DFT results

BaAg2GeSe4 (I222) by r²SCAN+rVV10 -> volume per atom 26.4 A^3/atom [expt.: volume 26.44 Å³/atom (diffraction)]
Hf3Zr3NiTe2 (#107) by r2SCAN -> volume per atom 23.0 A^3/atom
YCuW2O8 (#13) by HSE06 -> volume per atom 12.4 A^3/atom [expt.: volume 12.21 Å³/atom (diffraction)]
LaCuPb (P63mc) by r2SCAN -> volume per atom 25.4 A^3/atom